Computed values

## HfZrMo2S4Se4 (space group C2/m)
rev-vdW-DF2 results
formation energy from the elements: -1.0 eV atom⁻¹

## Hf2ZrSiO8 (space group P-42m)
LDA results
remark: doubtful: it includes the strain energy of another functional's geometry
formation energy from the elements: -3.7 eV atom⁻¹

## MoAu3 (space group I4/mmm)
MS-B86bl results
remark: doubtful: it includes the strain energy of another functional's geometry
formation energy from the elements: 0.3 eV atom⁻¹

## K2Ag2TiSe4 (space group C222)
PBEsol results
formation energy from the elements: -0.9 eV atom⁻¹

## MgHf3Ir2NiIn2 (space group Amm2)
SevenNet-0 (machine-learned potential) results
remark: doubtful: it relaxed to a cell whose proportions differ from the given one's by over 8%
formation energy from the elements: -0.6 eV atom⁻¹

## Ba2AuN (space group R-3m)
r2SCAN+D3(BJ) results
remark: doubtful: it includes the strain energy of another functional's geometry
formation energy from the elements: -0.7 eV atom⁻¹

## Hf2SeS (space group P-3m1)
r2SCAN results
formation energy from the elements: -1.4 eV atom⁻¹

## GaSe (space group Fm-3m)
r2SCAN results
formation energy from the elements: -0.4 eV atom⁻¹
measured: GaSe (P-6m2): formation enthalpy = -159 kJ/mol (298 K)

## InTeO3H (space group P-1)
r2SCAN results
formation energy from the elements: -1.0 eV atom⁻¹

## Pd2GeSe6 (space group C2/m)
r2SCAN+D3(BJ) results
formation energy from the elements: -0.3 eV atom⁻¹

## TiS2 (space group P63/mmc)
LDA results
remark: doubtful: it includes the strain energy of another functional's geometry
formation energy from the elements: -1.3 eV atom⁻¹
measured: TiS2 (P-3m1): formation enthalpy = -407 kJ/mol, or -1.406 eV/atom (powder, thermochemical tables of Kubaschewski et al.)

## Ti3Mo5 (space group Im-3m)
r2SCAN+rVV10 results
formation energy from the elements: -0.1 eV atom⁻¹

## Ta7Pd6 (space group R-3m)
HSE06 results
formation energy from the elements: -0.3 eV atom⁻¹

## HoSH (space group P-6m2)
BEEF-vdW results
formation energy from the elements: -1.3 eV atom⁻¹

## Ir4Cu5Al3 (space group P3m1)
r2SCAN results
formation energy from the elements: -0.3 eV atom⁻¹

## Ta3TiMn8Al4 (space group Pm-3m)
PBEsol results
formation energy from the elements: -0.3 eV atom⁻¹

## NaSnF2Br (space group P21/m)
LDA results
remark: doubtful: it includes the strain energy of another functional's geometry
formation energy from the elements: -2.3 eV atom⁻¹

## Sn4O5 (space group C2/m)
SevenNet-l3i5 (machine-learned potential) results
formation energy from the elements: -1.2 eV atom⁻¹

## Cu2CoSn (space group F-43m)
r2SCAN results
remark: doubtful: a missing or small moment may come from starting with too little spin, or none
formation energy from the elements: 0.2 eV atom⁻¹

## PbBiPO6 (space group P312)
LDA results
formation energy from the elements: -1.6 eV atom⁻¹

## Ge3SbO4F3 (space group P1)
r2SCAN results
remark: doubtful: it includes the strain energy of another functional's geometry
formation energy from the elements: -1.6 eV atom⁻¹

## Ba4YSbS8 (space group Cmmm)
SCAN results
remark: doubtful: it includes the strain energy of another functional's geometry
formation energy from the elements: -1.8 eV atom⁻¹

## LiAgGe2 (space group P-6m2)
optPBE-vdW results
formation energy from the elements: 0.4 eV atom⁻¹

## Hf2NbSnS8 (space group P2/m)
HSE06+D3(BJ) results
formation energy from the elements: -1.3 eV atom⁻¹

## PbHgSSe (space group R-3m)
AM05 results
remark: doubtful: it includes the strain energy of another functional's geometry
formation energy from the elements: -0.4 eV atom⁻¹

## HfCuIn (space group P-62m)
SevenNet-0 (machine-learned potential) results
remark: doubtful: it relaxed to a cell whose proportions differ from the given one's by over 8%
formation energy from the elements: -0.2 eV atom⁻¹

## NbCu3 (space group Fm-3m)
RPA@r2SCAN results
formation energy from the elements: 0.1 eV atom⁻¹

## La5CSe4 (space group I4)
mBEEF results
formation energy from the elements: -1.7 eV atom⁻¹

## V4CuAgGa2 (space group Pm)
PET-OMat-S (machine-learned potential) results
formation energy from the elements: 0.0 eV atom⁻¹

## Rh2CoIn (space group I4/mmm)
SevenNet-l3i5 (machine-learned potential) results
remark: doubtful: it relaxed to a cell whose proportions differ from the given one's by over 8%
formation energy from the elements: -0.1 eV atom⁻¹

## PtTiGeSi (space group P4mm)
MACE-MPA-0 (machine-learned potential) results
formation energy from the elements: -0.5 eV atom⁻¹

## Ba4Zn3Al (space group Pmm2)
BEEF-vdW results
remark: doubtful: it includes the strain energy of another functional's geometry
formation energy from the elements: -0.2 eV atom⁻¹